When NiPdV4 [Cmmm] ((001) plane strained biaxially by +3%, remaining dimensions unchanged) is calculated with SevenNet-l3i5 (machine-learned potential) (remark: without LO-TO splitting), the highest phonon wavenumber at q = 0 (without LO–TO splitting) is 242 cm^-1.
We ran optPBE-vdW on AsBePSn [I212121] and found that its average volume per atom is 21.7 Å^3/atom.
When Al5AsNP2Sb [Cm] is calculated with mTASK (remark: doubtful: the gap is so narrow that the bands may be inverted), the effective mass of electrons is 0.40 m₀.
Experiment gives CdO6Sr2Te (P21/c) a band gap of 3.8 eV (powder, diffuse reflectance). We ran r2SCAN0 on CdO6Sr2Te [Fm-3m] and found that its calculated band gap E_g is 4.51 eV.
We ran DFT (PBEsol) on InKP2S6 [Imm2] and found that its effective mass of electrons is 0.57 m₀.
When IMgSbSe2 [C2/m] (-1.6% strain applied along the [100] axis) is calculated with r2SCAN meta-GGA, the E_strained − E_unstrained is 0.911 meV per atom and the tension-positive uniaxial stress is -0.648 GPa.
When Cl4Fr2I2Mn [I4/mmm] is calculated with r2SCAN meta-GGA, the maximum zone-centre phonon frequency ω_max of the modelled cell is 341.7 cm^-1 and the highest spin magnetic moment among all atomic sites is 3.274 Bohr magnetons.
We ran rSCAN on CaIrZr [P4/nmm] (remark: doubtful: it includes the strain energy of another functional's geometry) and found that its formation enthalpy is -0.65 eV atom⁻¹.
When As2SnTe4 [R-3m] is calculated with optB88-vdW (remark: without LO-TO splitting), the highest phonon wavenumber at q = 0 (without LO–TO splitting) is 178 cm^-1.
We ran TPSS on CdGe3I8 [R-3m] (remark: doubtful: it includes the strain energy of another functional's geometry) and found that its excess enthalpy over a mechanical mixture of R-3m GeI2 and R-3m CdI2 is 3.613 meV per atom.
We ran BEEF-vdW on HfZrPb [P4/nmm] (on the lattice of HfZrSn) and found that its density of states within about 0.2 eV of the Fermi energy is 0.745 states/eV per atom.
In the lab, MoIr (Pmma) shows a volume of 14.64 Å³/atom (diffraction). We ran MACE-MPA-0 (machine-learned potential) on B19 MoIr [Pmma] and found that its average volume per atom is 14.9 Å^3/atom.
When Mo2NTa [C2/m] is calculated with r2SCAN+rVV10, the formation enthalpy is -0.46 eV atom⁻¹.
When Zr2RuZn2 [I4/mmm] is calculated with PET-OMat-S (machine-learned potential) (remark: without LO-TO splitting), the highest phonon wavenumber at q = 0 (without LO–TO splitting) is 230 cm^-1.
When Ag2Al2SSe3 [C2] is calculated with DFT (PBEsol) (remark: doubtful), the orientationally averaged electronic relative permittivity ε_r,∞ is 7.074 and the n_∞ (orientational average) is 2.660.
We ran r2SCAN meta-GGA on As2CdP2PbSr4 [Pm] and found that its formation enthalpy is -0.99 eV atom⁻¹.